## HfZrCS (P-6m2)
r2SCAN results
lattice constant a: 3.404 Å
length of lattice vector c: 12.11 Å

## beta-MoO$_{4}$Zn
HSEsol results
theoretical band gap: 3.68 eV
expt.: band gap = 3.17 eV (powder, diffuse reflectance)

## La2Cu2O5 (Pbam), Hf substituting for La, 1 in 8
r2SCAN results
lattice constant a: 5.494 Å
unit-cell parameter b: 10.59 Å
length of lattice vector c: 3.838 Å
average bond length at the dopant site (10 nearest neighbors): 2.524 Å
volume change per atom: 0.394 %

## Br$_{4}$InOTa (P1, triclinic)
HSE06 results
theoretical widest band gap in the vicinity of the Fermi level: 1.424 eV
theoretical ε(lowest unoccupied) − ε(highest occupied): 1.424 eV

## ordered Sr$_{0.375}$Ca$_{0.625}$ (Cmmm, orthorhombic), yttrium at the strontium position (next to 10 Ca and 2 Sr), 16.7% Y-doped
HSE06 results
DOS within ~0.4 eV of E$_{F}$: 0.953 states/eV per atom

## Bi$_{2}$KRbSn$_{2}$ (P3m1, trigonal), antimony at the bismuth position (site 2 of 2), 1 of 8 replaced
LDA results
theoretical ε(lowest unoccupied) − ε(highest occupied): 0.163 eV

## YMnGe (P4/nmm), (001) surface, 14.3 Å film
HSE06 results
remark: doubtful
WF: 2.77 eV

## CaP$_{4}$Sr$_{2}$ (Fdd2, orthorhombic), (010) surface plane, 4.3 Å thick film
GW (G0W0@PBEsol) results
theoretical smallest direct gap: 2.833 eV

## AgF$_{4}$K (I4/mcm, tetragonal), mercury at the silver position, 1 of 4 replaced
PBEsol+SOC results
net spin magnetization integrated over the cell: 0.983 μB
largest atomic spin magnetic moment: 0.312 μB
largest orbital moment magnitude on any atom: 0.058 μB

## AgGaSe$_{2}$ (P-4m2, tetragonal), cadmium at the gallium position, 1 of 8 replaced
HSE06 results
remark: doubtful: it includes the strain energy of another functional's geometry
energy of substitution: 0.99 eV

## GaGeSb (P-3m1)
PBEsol results
DOS within ~0.4 eV of E$_{F}$: 0.100 states/eV per atom

## AsBi$_{3}$S$_{3}$ (P2$_{1}$/m, monoclinic), (010) surface plane, 8.2 Å thick film
r2SCAN+D3(BJ) results
ionization potential (IP): 5.11 eV